formula & space group & case & measured & theory & result \\
\hline
rocksalt rubidium hydride & Fm$\bar{3}$m & - & volume = 27.50 Å³/atom (diffraction) & hybrid DFT (HSE06) & V/N 27.3 Å³ per atom \\
Mo$_3$O$_9$·H$_2$O & Cm & - & - & DFT (r2SCAN) & electronic dielectric constant 5.04 \\
hafnium monohydride & P4$_2$/mmc & - & - & PBEsol with the coupling to phonons & electronic heat capacity coefficient γ$_{el}$ 2.41 mJ/(mol K²) \\
MgZnSi2As4 & I-4 & - & - & DFT (r2SCAN) & D$_{calc}$ 4.12 g/cm3; energy relative to competing phases 14 meV per atom; cohesive energy E$_c$ 3.34 eV per atom \\
NaInSn$_6$ & Fm$\bar{3}$m & - & - & DFT (PBEsol) & ω$_{log}$ 6.5 meV; clean-limit London penetration depth 41 nm; intrinsic coherence length ξ$_0$ 68 nm; Fermi-surface variation of the superconducting energy gap Δ 33 %; λ$_{ep}$⟨(ħω)²⟩ 83 meV² \\
ordered AuGa$_{0.5}$Al$_{1.5}$ & Pn$\bar{3}$m & wavelength: 633, thickness: 10 & - & DFT (PBEsol) & color coordinate b* -14; C* (CIE L*C*h) 15; solar-weighted absorptance of a planar surface 31 %; T$_{vis}$ (daylight, 10 nm thick film) 28 %; photon-energy span of the hyperbolic band 0.00 eV; reflectance difference between polarizations at 633 nm 0 points \\
Mg2In & I4/mmm & wavelength: 633, thickness: 10 & - & DFT (PBEsol) & color coordinate b* 0.00; C* (CIE L*C*h) 0.00; solar-weighted absorptance of a planar surface 11 %; T$_{vis}$ (daylight, 10 nm thick film) 20 %; photon-energy span of the hyperbolic band 0.00 eV; reflectance difference between polarizations at 633 nm 6 points \\
RhPdSi & P$\bar{6}$2m & - & - & r2SCAN, for the best-conducting or the mean polarisation & lowest plasmon resonance energy (max-conductivity or avg. polarization) 17.80 eV \\